DFT results

GGA-PBE gives Ni2Co2Ti3Si5 (Pmm2) ((001) biaxial strain, ε = +1%) a volume per atom of 14.3 Å3/atom. GGA-PBE gives ordered In0.75Al0.25N (Pm) a volume per atom of 14.6 Å3/atom. r²SCAN predicts that V2ZrHf2O10 (R3m) has a volume per atom of 10.0 Å3/atom. SevenNet-0 (machine-learned potential) gives NiCoFe14 (Cmmm) ((001) biaxial strain, ε = +1%) a volume per atom of 11.8 Å3/atom. SevenNet-0 (machine-learned potential) gives WSiC2 (P3m1) ((0001) biaxial strain, ε = -1%) a volume per atom of 11.4 Å3/atom. GGA-PBEsol predicts that TaGe2 (I4/mmm) has a volume per atom of 15.9 Å3/atom. In experiments on TaGe2 (P6222), the volume is 15.79 Å³/atom (diffraction). r²SCAN predicts that W7Ta (Cmmm) has a volume per atom of 16.1 Å3/atom. MACE-MPA-0 (machine-learned potential) predicts that IrCoCu2Al4 (Cmm2) (+1.5% uniaxial strain along [010]) has a volume per atom of 13.1 Å3/atom. GGA-PBE gives Al3GaN2As2 (Fmm2) a volume per atom of 16.3 Å3/atom. SevenNet-l3i5 (machine-learned potential) gives rocksalt CrN (Fm-3m) (remark: not the ground state) a volume per atom of 9.0 Å3/atom. Experiment gives it a volume of 8.92 Å³/atom (diffraction). GGA-PBE gives B32 InNa a volume per atom of 26.0 Å3/atom. When InNa (Fd-3m) is measured, the volume is 24.63 Å³/atom (diffraction). GGA-PBEsol predicts that InGa2N3 (I-4m2) (+1% biaxial strain in the (001) plane) has a volume per atom of 12.7 Å3/atom. PET-MAD-S 1.6 (machine-learned potential) predicts that C (Fd-3m) ((001) biaxial strain, ε = +1.2%) has a volume per atom of 5.7 Å3/atom. Experimentally, unstrained C (Fd-3m) has a volume of 5.67 Å³/atom (diffraction). r²SCAN gives AsBNP (P3m1) a volume per atom of 14.4 Å3/atom. MACE-MPA-0 (machine-learned potential) gives Mg2GeO2S2 (Cm) (+1.2% biaxial strain in the (001) plane) a volume per atom of 16.0 Å3/atom. GGA-PBEsol gives In3N2Sb (P3m1) a volume per atom of 19.9 Å3/atom. GGA-PBE predicts that Fe3Sb (Pm-3m) has a volume per atom of 14.1 Å3/atom. DFT-LDA gives CdPbSSe (P-6m2) (under 1.5 GPa) a volume per atom of 29.4 Å3/atom. PET-OMAD-S+D3(BJ) (machine-learned potential) gives HgSr2B2O6 (R-3m) ((0001) biaxial strain, ε = -1%) a volume per atom of 12.5 Å3/atom. GGA-PBEsol gives SiGe9 (Imm2) a volume per atom of 22.7 Å3/atom. WC predicts that diamond-cubic Ge has a volume per atom of 23.0 Å3/atom. In experiments on Ge (Fd-3m), the volume is 22.64 Å³/atom (298 K, diffraction). SevenNet-0 (machine-learned potential) gives ordered Mg0.75Cd0.25GeO2 (Pm) a volume per atom of 15.2 Å3/atom. r²SCAN predicts that In5GaN6 (Amm2) has a volume per atom of 14.3 Å3/atom. GFN1-xTB (tight binding) predicts that GaB5N6 (P-62m) ((11-20) biaxial strain, ε = -2.4%) (remark: doubtful: it relaxed to a cell whose proportions differ from the given one's by over 8%) has a volume per atom of 10.2 Å3/atom. r²SCAN predicts that wurtzite LaN (P63mc) has a volume per atom of 21.9 Å3/atom. Experimentally, LaN (Fm-3m) has a volume of 18.50 Å³/atom (diffraction). PET-OMAD-S (machine-learned potential) gives alpha-AlH3 a volume per atom of 8.0 Å3/atom. Measurements on AlH3 (Pnnm) find a volume of 9.52 Å³/atom (293 K, diffraction). PET-OMat-S (machine-learned potential) gives TiPdSi2 (Pmn21) (-1.5% biaxial strain in the (001) plane) a volume per atom of 14.3 Å3/atom. GGA-PBE predicts that ScInGa2O6 (R3) (-0.75% biaxial strain in the (0001) plane) has a volume per atom of 11.2 Å3/atom. MACE-MPA-0 (machine-learned potential) predicts that CoNi4Si10 (C2/m) (+1.5% uniaxial strain along [010]) has a volume per atom of 13.4 Å3/atom. PET-OMAD-S+D3(BJ) (machine-learned potential) predicts that ordered Sc0.75In0.25N (R-3m) has a volume per atom of 11.2 Å3/atom. MACE-MPA-0 (machine-learned potential) gives ordered Sc0.5Ga0.5N (R-3m) (ε_[0001] = +0.75%, uniaxial) a volume per atom of 10.6 Å3/atom. MACE-MPA-0 (machine-learned potential) predicts that ordered Mg0.5Cd0.25Hg0.25Te (Cm) ((001) biaxial strain, ε = +1.5%) has a volume per atom of 36.3 Å3/atom.